Calculated properties

crystal & symmetry & case & theory & result & experiment \\
\hline
famatinite Cu3SbS4 & I-42m & +0.8% uniaxial strain along [110] & r²SCAN & unit cell dimension a 5.392 angstrom; cell parameter along the c axis 10.69 angstrom; ρ 4.711 g/cm3; ⟨d$_{NN}$⟩ 2.309 angstrom; distance from sulfur to the closest atom in its first coordination shell 2.289 angstrom; longest S–neighbour distance in the first coordination sphere 2.443 angstrom & unstrained Cu3SbS4 (I-42m): a = 5.38 Å (298 K); unstrained Cu3SbS4 (famatinite, I-42m): density = 4.687 g/cm³ (298 K, mineral, pycnometric) \\
rokühnite (H$_4$FeO$_2$Cl$_2$) & - & -1.5% uniaxial deformation along [001] & B3LYP & net magnetization 0.44 μB per atom & unstrained H4FeO2Cl2 (C2/m): saturation moment per atom = 0.4722 μB (in a saturating field, 4 K, static-field magnetization) \\
Sn$_2$SiGe$_2$ & R3m, No. 160 & - & PET-OMAD-S (machine-learned potential) & ΔE$_f$ 0.10 eV/atom & - \\
AsTaO$_4$ & Cmc2$_1$, No. 36 & - & r²SCAN & average volume per atom 13.1 A^3/atom & - \\